DFT results

Task: estimate the PBEsol+DMFT result for rhombohedral Ir₂Cu₂Ni (R3̄m) (lattice fixed to that of Ir₂Cu₂Pd).
Answer: largest lasting moment of a d shell in the paramagnet 0.362 μB, largest instantaneous moment of a d shell 1.028 μB and mass enhancement of the quasiparticles 1.541

Q: What does r2SCAN meta-GGA give for LaNiC2 (Amm2)?
A: The bulk modulus is 140 GPa.

Task: estimate the r2SCAN meta-GGA result for rhombohedral ordered In₀.₄Ga₀.₂Al₀.₄N (R3m).
Answer: lowest optical phonon at the zone centre (negative if imaginary) 61.40 cm⁻¹, mean lattice thermal conductivity at 300 K 62.46 W/(m K), lattice thermal conductivity across the c axis at 300 K 79.00 W/(m K) and mean lattice thermal conductivity at 300 K with a single isotope of each element 64.38 W/(m K)

Q: What does rigid-ion Morse (force field) give for Sr5MgO6 (C2/m) (+2% biaxial strain in the (100) plane)?
A: The volume is 16.1 Å³ per atom.

Q: What does HSE06 hybrid DFT give for monoclinic Fr₂Ag₃Cl₅ (C2/m) (lattice fixed to that of Fr₂Na₃Cl₅)?
A: The computed smallest direct gap is 3.652 eV.

Q: What does DFT (PBEsol) give for orthorhombic Cu₂SiS₃ (Imm2)?
A: The volume is 17.1 Å³ per atom.

Q: What does MACE-MPA-0 (machine-learned potential) give for monoclinic ordered CuSnAs₁.₅Sb₀.₅ (C2)?
A: The energy of formation is -0.01 eV per atom.

Task: estimate the HSE06+BSE result for rhombohedral perovskite KNbO₃.
Answer: binding energy of the lowest direct exciton 0.554 eV and refractive index at 589 nm with excitons 2.332
Measurements on KNbO3 (Amm2) find a refractive index of 2.2 (single crystal, at 633 nm).

Q: What does GAM give for SrTaO3 (Imma)?
A: The volume is 13.5 Å³ per atom.

Task: estimate the DFT (PBEsol) result for NbNiPt (C2/c).
Answer: mean distance from Pt to its 12 nearest neighbours 2.720 Å and mean distance from Ni to its 12 nearest neighbours 2.713 Å

Task: estimate the BEEF-vdW result for rhombohedral La₂PtAl₃ (R3̄m).
Answer: energy of formation -0.74 eV per atom

Q: What does rVV10 give for orthorhombic WTiMo₂Te₈ (Pmm2) (at 2 GPa)?
A: The volume is 25.7 Å³ per atom.

Task: estimate the SevenNet-l3i5 (machine-learned potential) result for trigonal Ta₂CO (P3̄m1).
Answer: elastic constant C44 66.93 GPa, Poisson's ratio (Hill average) 0.374, longitudinal speed of sound in a polycrystal 5.823 km/s, transverse speed of sound in a polycrystal 2.614 km/s and elastic Debye temperature 391.5 K

Task: estimate the DFT (PBEsol) result for hexagonal Ni₂Ge (P6̄2m).
Answer: volume 11.6 Å³ per atom

Task: estimate the MACE-MPA-0 (machine-learned potential) result for rhombohedral InAl₂ (R3̄m).
Answer: lowest optical phonon at the zone centre (negative if imaginary) 127.9 cm⁻¹

Task: estimate the DFT (PBEsol) result for tetragonal LaMgPd₂Zn (I4̄m2).
Answer: resistivity times mean free path, ρλ (along c) 14.98 10⁻¹⁶ Ω m²

Task: estimate the r2SCAN meta-GGA result for tetragonal HfTiHg (P4/nmm) (lattice fixed to that of HfTiAg) (remark: without LO-TO splitting).
Answer: top optical phonon 262 cm⁻¹

Task: estimate the WC result for rhombohedral CaHOF (R3m) ((0001) in-plane biaxial strain of -0.8%).
Answer: energy relative to the unstrained cell 0.742 meV/atom and mean in-plane stress, positive in tension -1.050 GPa

Task: estimate the r2SCAN meta-GGA result for triclinic Lu₂Sc₄TaO₁₂ (P1).
Answer: energy of formation -3.60 eV per atom

Task: estimate the mTASK result for monoclinic Rb₄AuHCl₂ (P2/m).
Answer: mean electron mass 0.92 electron masses

Q: What does r2SCAN meta-GGA give for rhombohedral ordered In₀.₁₂₅Ga₀.₅Al₀.₃₇₅As (R3m) (remark: without LO-TO splitting)?
A: The top optical phonon is 382 cm⁻¹.

Q: What does rev-vdW-DF2 give for orthorhombic ordered AgCuAl₂.₅In₁.₅ (Fmm2) (remark: doubtful: it includes the strain energy of another functional's geometry)?
A: The energy of mixing from AgCuIn4 and AgCuAl4 in the P4/mmm structure is 57.80 meV/atom.

Q: What does DFT-LDA give for NbAg (P4/nmm)?
A: The density of states within about 0.2 eV of the Fermi level is 0.728 states/eV per atom.

Q: What does DD-PBE0 give for monoclinic PtS₂Cl₂ (C2/m) (uniaxial strain ε = +2.4% along [010])?
A: The computed band gap is 1.03 eV.

Q: What does SOGGA give for tetragonal Al₂TeSe₄ (I4/m) (uniaxial strain ε = -2% along [110]) (remark: without LO-TO splitting)?
A: The top optical phonon is 402 cm⁻¹.

Task: estimate the r2SCAN meta-GGA result for rhombohedral Al₂B₃N₅ (R3m) (at 5 GPa).
Answer: computed band gap 3.33 eV

Q: What does HSE06 hybrid DFT give for SrCo2Pb2 (I4/mmm) (on the lattice of SrCo2Sn2)?
A: The lowest optical phonon at the zone centre (negative if imaginary) is 71.66 cm⁻¹.

Task: estimate the SG4 result for rocksalt SrO (Fm3̄m).
Answer: computed band gap 3.14 eV
Experimentally, it has a band gap of 5.7 eV.

Task: estimate the DFT-LDA result for hexagonal W₂N₃ (P6₃/mmc) (remark: without LO-TO splitting).
Answer: top optical phonon 719 cm⁻¹

Q: What does DFT (PBEsol) give for cubic Hf₂MoPd (Fm3̄m)?
A: The lowest optical phonon at the zone centre (negative if imaginary) is 148.9 cm⁻¹, the electron-phonon coupling constant λ is 0.110 and the electrons' mean free path at 300 K is 19.49 nm.

Q: What does v2-sregTM give for monoclinic AuInTe₄ (C2/m) ((001) in-plane biaxial strain of +1.5%)?
A: The density of states within about 0.2 eV of the Fermi level is 0.538 states/eV per atom.

Task: estimate the MACE-MPA-0+D3(BJ) (machine-learned potential) result for Bi2Se2IBr (Pm) (+0.8% uniaxial strain along [001]) (remark: without LO-TO splitting).
Answer: top optical phonon 176 cm⁻¹